[TM] HfTiI5Br (Cm), 1 + 1 superlattice: electronic density of states near the Fermi level (within about 0.4 eV) = 0.372 states/eV per atom
[r2SCAN+rVV10] BSe, sheet: conduction band minimum below the vacuum level = 2.9 eV
[PET-OMat-S (machine-learned potential)] InMg2Rh3 (P4/mmm): volume = 16 Å3/atom
[DFT (LDA)] AlFe3Si2 (P4/mmm): calculated E_gap = 0.0 eV
[r2SCAN+SOC] CuIrZr4 (P4/mmm): electronic density of states near the Fermi level (within about 0.4 eV) = 0.702 states/eV per atom
[DFT-r2SCAN] Ni2TiSiGe (I4mm), 1:1 superlattice: mass per unit volume = 6.639 g/cc, average nearest-neighbour interatomic distance = 2.353 angstrom, unit-cell parameter a = 3.633 angstrom, c-axis lattice parameter = 10.08 angstrom, Si–neighbour distance averaged over the 5 closest atoms = 2.241 angstrom, Ge–neighbour distance averaged over the 5 closest atoms = 2.320 angstrom
[DFT-r2SCAN] MoReVNbB4 (Cm), 1:1 superlattice: E_form = -0.6 eV atom⁻¹
[DFT (LDA)] CuFeNiCo (Pmm2), 1:1 superlattice (remark: doubtful: it includes the strain energy of another functional's geometry): E_form = 0.1 eV atom⁻¹
[DFT-r2SCAN] RhNiW (C2/m), 2:2 superlattice: volume = 13 Å3/atom
[OFR2] ordered Hf0.5Zr0.5CuGa (P-3m1), 1:1 superlattice: volume = 16 Å3/atom
[r2SCAN+rVV10] CrHfCN (Pmma), 2 + 2 superlattice: volume = 11 Å3/atom
[DFT-PBEsol] magnesium metastannate (Cmcm): E_form = -2.0 eV atom⁻¹
[DFT-HSE06] AlB2-type zirconium diboride (P6/mmm): elastic constant C33 = 468.9 GPa, elastic constant C44 = 271.2 GPa, Voigt-Reuss-Hill Poisson ratio ν_VRH = 0.126, polycrystalline longitudinal elastic wave velocity v_l = 9.780 km/s, aggregate shear-wave velocity V_S = 6.400 km/s, θ_D^el = 964.2 K [measured: C33 436 GPa (hexagonal), C44 247.5 GPa (single crystal, 300 K), Poisson's ratio 0.15 (hexagonal), Debye temperature 585 K]
[SevenNet-0 (machine-learned potential)] ordered Ga2Se2Te0.5S0.5 (Imm2), 1:1 superlattice: E_form = -0.6 eV atom⁻¹
[DFT-r2SCAN] ZrRu2Ge2 (I4/mmm): E_form = -0.5 eV atom⁻¹
[MACE-MPA-0 (machine-learned potential)] CrTiLi2Se4 (P2/m): E_form = -1.0 eV atom⁻¹
[DFT-PBEsol] ordered Sr0.5Ca0.5RhO (P-4m2), 1:1 superlattice: volume = 16 Å3/atom
[HISS] MoPtSi (Pnma): calculated E_gap = 0.0 eV
[DFT-r2SCAN] FrKAgAuTe2 (P-3m1), 2 + 2 superlattice: volume = 35 Å3/atom
[MACE-MPA-0 (machine-learned potential)] Mg2Ca2EuSrP2As2 (Cm), 1:1 superlattice: VRH shear modulus G = 29.18 GPa, VRH-averaged elastic modulus E = 72.49 GPa, ω_max(Γ) of the simulation cell = 306.9 1/cm, Voigt-Reuss-Hill Poisson ratio ν_VRH = 0.242, polycrystalline longitudinal elastic wave velocity v_l = 4.771 km/s, aggregate shear-wave velocity V_S = 2.782 km/s
[r2SCAN+D4] lithium metathioborate (I-42d): E_form = -1.0 eV atom⁻¹
[PET-OMAD-S (machine-learned potential)] Bi2SnAl2 (I4/mmm): VRH shear modulus G = 10.64 GPa, VRH-averaged elastic modulus E = 29.99 GPa, elastic constant C11 = 63.40 GPa, elastic constant C12 = 49.17 GPa, elastic constant C13 = 49.41 GPa, elastic constant C33 = 68.94 GPa
[vdW-DF3-opt1] SnInCu6 (P4/mmm), 1:1 superlattice: E_form = 0.0 eV atom⁻¹
[DFT-r2SCAN] Pt3Ni3Ti4 (Amm2), 1:1 superlattice: Ni–neighbour distance averaged over the 12 closest atoms = 2.725 angstrom
[DFT-PBEsol] TiCu2Al (P4/mmm): electronic density of states near the Fermi level (within about 0.4 eV) = 0.630 states/eV per atom, DOS spin polarization near E_F = 2.19 %, highest spin magnetic moment among all atomic sites = 0.451 Bohr magnetons
[SevenNet-l3i5 (machine-learned potential)] CuMoTi (P4/nmm): volume = 15 Å3/atom
[PET-MAD-S 1.6 (machine-learned potential)] CsAlBiH (P3m1): VRH shear modulus G = 15.63 GPa, VRH-averaged elastic modulus E = 38.69 GPa, elastic constant C11 = 59.84 GPa, elastic constant C12 = 16.07 GPa, elastic constant C13 = 11.86 GPa, elastic constant C33 = 32.75 GPa
[WC] Ni2Cu2RhTi (Imm2), 1:1 superlattice (remark: doubtful: the average over energy may be far from the value at the Fermi level itself, and can even change the other way): electronic density of states near the Fermi level (within about 0.4 eV) = 0.928 states/eV per atom
[PET-OMat-S (machine-learned potential)] Nb3Sb (Pm-3n): volume = 19 Å3/atom [measured: volume 18.24 Å³/atom (diffraction)]
[TM] ZnMnSr2O2S2 (P3m1): net spin moment = 0.6 μ_B/atom
[vdW-DF2] LaFeO3 (Pm-3m): net spin moment = 0.5 μ_B/atom [measured: LaFeO3 (orthorhombic perovskite, Pnma): saturation moment per atom 0.0088 μB (single crystal, in a saturating field, weak ferromagnetic moment of canted antiferromagnet)]
[DFT-r2SCAN] MgCaRbCsSb2 (Pmm2), 1:1 superlattice: average electron effective mass = 0.20 m₀